## γ-glycine (C2H5NO2), at p = 1 GPa
DFT (LDA) results
calculated lowest direct bandgap: 5.116 eV
lab value: C2H5NO2 (P31) at ambient pressure: optical gap 4.86 eV (UV-vis transmission)

## PbMgAsO4F [No. 15]
B3LYP results
calculated lowest direct bandgap: 5.288 eV

## CsKH2Cl4 [No. 97], at the lattice parameters of CsKH2Br4
SCAN results
calculated lowest direct bandgap: 5.730 eV

## In4SiS4 [No. 9]
PBE0 results
calculated lowest direct bandgap: 1.618 eV

## C6H16Al2Cl4N2 [No. 2]
r2SCAN+D3(BJ) results
calculated lowest direct bandgap: 6.328 eV

## Al5PSb4 [No. 82], at p = 3 GPa
r2SCANh results
calculated lowest direct bandgap: 2.219 eV

## cyanogen (C2N2) [No. 61]
r2SCAN+D3(BJ) results
calculated lowest direct bandgap: 4.805 eV

## strontium trisulfide (SrS3) [No. 113]
DFT-HSE06 results
calculated lowest direct bandgap: 2.645 eV
Hill-averaged shear modulus GH: 24.12 GPa
polycrystalline Young's modulus (Hill): 60.21 GPa
elastic tensor component C11: 71.08 GPa
elastic tensor component C12: 42.07 GPa
elastic tensor component C13: 16.56 GPa